| compound | symmetry | case | method | result | measured |
|---|---|---|---|---|---|
| tantalum vanadium oxide (TaVO5) | Pm | - | DFT (PBE) | energy of formation -2.51 eV per atom | - |
| ZrWGe4 | P2 | +1% biaxial strain in the (001) plane | r²SCAN+SOC | density of states within about 0.4 eV of the Fermi level 0.338 states/eV per atom | - |
| YInAlGaO6 | R3 | +1% biaxial strain in the (0001) plane | DFT (r2SCAN) | energy relative to the unstrained cell 2.933 meV/atom; mean in-plane stress, positive in tension 4.380 GPa | - |
| Mo2Ru2CN3 | P3m1 | at p = 4 GPa | DFT (r2SCAN) | volume 10.2 Å³ per atom | - |
| lanthanum aluminum oxide (LaAl3O6) | R3 | constrained to the InAl3O6 lattice | DFT (PBE) | mean distance to the nearest neighbour 1.913 Å; mean distance from the La site to its 6 nearest neighbours 2.463 Å | - |
| face-centered cubic Al | - | - | PET-MAD-S 1.6 (machine-learned potential) | shear modulus (Hill average) 31.25 GPa; Young's modulus (Hill average) 83.33 GPa; energy relative to the hcp structure -48.13 meV/atom; Poisson's ratio (Hill average) 0.334; longitudinal speed of sound in a polycrystal 6.668 km/s; transverse speed of sound in a polycrystal 3.333 km/s | shear modulus 25 GPa, Young's modulus 70 GPa (bulk), Poisson's ratio 0.33 (fcc), longitudinal speed of sound 6.42 km/s (approximate), transverse speed of sound 3.04 km/s (298 K) |
| intermetallic Ni3Pd | Fm-3m | - | revPBE | net moment 0.55 μB per atom | Ni0.75Pd0.25 (alloy, Fm-3m): saturation moment per atom 0.59 μB |
| Co2OS | P-6m2 | at p = 10 GPa | PET-OMat-S (machine-learned potential) | volume 11.3 Å³ per atom | - |
| Au3NbS2Te2 | Cmm2 | - | DFT (PBE) | energy of formation -0.10 eV per atom | - |
| sulvanite Cu3NbS4 | P-43m | - | DFT (PBEsol) | density 4.289 g/cm³; mean distance to the nearest neighbour 2.316 Å; lattice constant a 5.422 Å; mean distance from the Nb site to its 4 nearest neighbours 2.305 Å | a = 5.5 Å (294 K, diffraction) |
| magnesium thallium aluminum chloride (Mg2TlAlCl8) | Cmmm | - | GLLB-SC | computed smallest direct gap 6.585 eV | - |
| zinc tin oxide (ZnSn5O6) | Cm | at p = 10 GPa | PBE+D3(BJ) | lattice constant a 9.787 Å; lattice constant b 5.246 Å; lattice constant c 6.782 Å; density 7.268 g/cm³; mean distance to the nearest neighbour 2.116 Å; mean distance from the Zn site to its 4 nearest neighbours 2.042 Å | - |